Simulation summary

crystal  space group  case  method  remark  result  measured
Mg5SSe4  Immm  at 4 GPa  DFT-r2SCAN  -  first-shell S bond distance (max.) 2.660 Å; ΔV/V -5.050 %  -
Ce2H4Te  R-3m  -  optB86b-vdW+SOC  -  density of states within about 0.2 eV of the Fermi energy 1.986 states/eV per atom; largest local magnetic moment (spin contribution) 0.861 Bohr magnetons; largest orbital moment magnitude on any atom 0.758 Bohr magnetons  -
Ba2CuIr  R3m  +1.5% biaxial strain parallel to (0001), zero out-of-plane strain  DFT-PBEsol  -  density of states within about 0.2 eV of the Fermi energy 0.455 states/eV per atom; ΔE vs. the undeformed cell 4.752 meV per atom; mean in-plane normal stress in the tension-positive convention 1.483 GPa  -
L12 FePt3  -  -  DFT-PBEsol  not the ground state  minimum optical phonon frequency ω_min at the Γ point (imaginary modes negative) 109.5 cm^-1  -
AgNbO4Rb2  I-42m  lattice parameters set to Rb2KNbO4 values  SevenNet-l3i5+D3(BJ) (machine-learned potential)  without LO-TO splitting  highest-frequency Γ mode without LO–TO splitting 756 cm^-1  -
B2GaNSb2  P3m1  -  PBEsol+D4+SOC  -  formation energy from the elements 0.15 eV/atom  -
Ca2N3Sc  Immm  -  rSCAN  -  formation energy from the elements -0.99 eV/atom  -
ordered Sr3As0.5P1.5  Cm  -  DFT-PBEsol  -  longitudinal sound speed in the polycrystalline material 4.020 km/s; speed of sound (shear waves, polycrystal) 2.175 km/s; Debye temperature from elastic wave velocities 232.6 K  -
boron nitride  P-6m2  -4.5% uniaxial deformation along [1-100]  r2SCAN+rVV10  -  ΔE vs. the undeformed cell 51.88 meV per atom; σ_uniaxial (tensile > 0) -42.56 GPa  -
AlAsO6Sr2  Fm-3m  -  DFT-HSE06  without LO-TO splitting  highest-frequency Γ mode without LO–TO splitting 818 cm^-1  -
ordered CuHgInTe0.5S2.5  P1  -  MACE-MPA-0 (machine-learned potential)  -  formation energy from the elements -0.34 eV/atom  -
Al3Nb2Pt  Cmmm  -  DFT-PBEsol  -  minimum optical phonon frequency ω_min at the Γ point (imaginary modes negative) 68.56 cm^-1  -
Mo5W2Zr  I4/mmm  lattice parameters set to TaW2Mo5 values  mBEEF  -  density of states within about 0.2 eV of the Fermi energy 0.505 states/eV per atom  -
manganese(II) telluride  Cmc2_1  under biaxial strain of -1.2% in the (100) plane  DFT-HSE06  -  frequency of the highest optical mode at Γ in the computed cell 191.8 cm^-1; largest local magnetic moment (spin contribution) 4.607 Bohr magnetons; ΔE vs. the undeformed cell 1.531 meV per atom; mean in-plane normal stress in the tension-positive convention -0.629 GPa  unstrained MnTe (hexagonal NiAs type, P63/mmc): ordered moment 4.8 μB (for Mn, neutron diffraction)
AlMgSc  Imma  -  DFT-HSE06  -  density of states within about 0.2 eV of the Fermi energy 0.635 states/eV per atom; arithmetic mean of the Voigt and Reuss shear moduli 47.61 GPa; E_VRH 115.7 GPa; Poisson's ratio (Hill) 0.215; longitudinal sound speed in the polycrystalline material 7.081 km/s; speed of sound (shear waves, polycrystal) 4.268 km/s  -
Cd4Se5TeZn2  Cm  -  r2SCAN-L  -  average electron effective mass 0.10 m₀  -
Ga6Si5  R-3c  -  PET-MAD-S 1.6 (machine-learned potential)  -  minimum optical phonon frequency ω_min at the Γ point (imaginary modes negative) 62.27 cm^-1  -
ordered Zr0.25Ti0.75S2  R-3m  -  PET-OMAD-S (machine-learned potential)  -  Debye temperature from elastic wave velocities 356.9 K  -
SrO  P63/mmc  -  DFT-PBEsol  -  frequency of the highest optical mode at Γ in the computed cell 469.4 cm^-1  -
H4KNS4W  I-4  -  PET-MAD-S 1.6+D3(BJ) (machine-learned potential)  -  arithmetic mean of the Voigt and Reuss shear moduli 4.65 GPa; E_VRH 12.52 GPa; elastic constant C11 18.21 GPa; elastic constant C12 12.30 GPa; elastic constant C13 6.98 GPa; elastic constant C33 35.35 GPa  -
InSb  Cmcm  -  DFT (LDA)  -  density of states within about 0.4 eV of the Fermi energy 0.418 states/eV per atom  -
CGeSi6  P3m1  +1.5% biaxial strain parallel to (0001), zero out-of-plane strain  DFT-PBEsol  without LO-TO splitting  highest-frequency Γ mode without LO–TO splitting 622 cm^-1  -
Zr4GeC2As  P-6m2  -  DFT-PBEsol  without LO-TO splitting  highest-frequency Γ mode without LO–TO splitting 545 cm^-1  -
O8SiSn6  F-43m  -  optB86b-vdW+U  -  average electron effective mass 0.46 m₀  -